Crystal  Space group  Theory  Volume [A^3/atom]  experimental value
chalcopyrite magnesium silicon diphosphide  No. 122  DFT-r2SCAN  20.8  volume = 20.65 Å³/atom (diffraction)
Cu₃AgP₈  No. 4  DFT-r2SCAN  16.7  -
Pt2GaAsS2  P21  DFT-HSE06  17.0  -
MnNi₂Ge₃  No. 62  DFT-r2SCAN  14.0  -
Rb₂PbGe  No. 5  r2SCAN+rVV10  39.6  -
LiMgP₇  No. 198  r2SCAN+rVV10  19.5  -
CuTaSe₂  No. 186  DFT-r2SCAN  18.7  -
Na₃Li₂SrNbNiAs₄  No. 1  r2SCAN+rVV10  20.7  -
SrSn₂Sb₂  No. 166  DFT-r2SCAN  32.8  -
cadmium silicon diarsenide (CdSiAs₂)  No. 33  HSEsol  23.4  -
bismuth oxytelluride (Bi₂O₂Te)  No. 38  DFT-r2SCAN  22.3  -
ZnCo2Te4  Fd-3m  DFT-r2SCAN  23.1  -
HgGa₂Si₆Se₂  No. 166  r2SCAN+rVV10  23.1  -
BaCaCeO₄  No. 26  DFT-r2SCAN  16.6  -
Zr5NbN5H2  R3m  DFT-r2SCAN  11.1  -
Fe₃WO₆  No. 1  r2SCAN+U  11.1  -
Sr₂Rh₄IrB₄  No. 69  DFT-r2SCAN  14.2  -
Ta₃VC₄  No. 65  DFT-r2SCAN  10.7  -
Ge₇Se  No. 63  DFT-HSE06  24.0  -
Sr₁₈NiTi₈O₃₆  No. 12  DFT-r2SCAN  13.5  -
Si2BP  I-42d  DFT-r2SCAN  15.2  -
TlAgS  No. 62  DFT-r2SCAN  24.3  -
GaAl₃Se₄  No. 156  HSEsol  25.2  -
Mg₃HfNi₈Ga₄  No. 221  DFT-r2SCAN  12.8  -
Li₂TiWO₆  No. 146  r2SCANh  10.4  -
beryllium diphosphide (BeP₂)  No. 141  DFT-HSE06  15.5  -
TaCuP₂  No. 122  DFT-r2SCAN  20.0  -
Si₈Sb₆As₈Te₉  No. 149  rev-vdW-DF2  28.9  -
TaAlB₄  No. 191  DFT-PBEsol  8.8  -
BaGeAs₈O₁₂F₆  No. 10  DFT-HSE06  17.9  -
lead zirconate titanate 50/50 (Pb₂ZrTiO₆)  No. 160  r2SCANh  13.4  -
hexagonal Li2O2  P63/mmc  rev-vdW-DF2  8.1  volume = 8.37 Å³/atom (diffraction)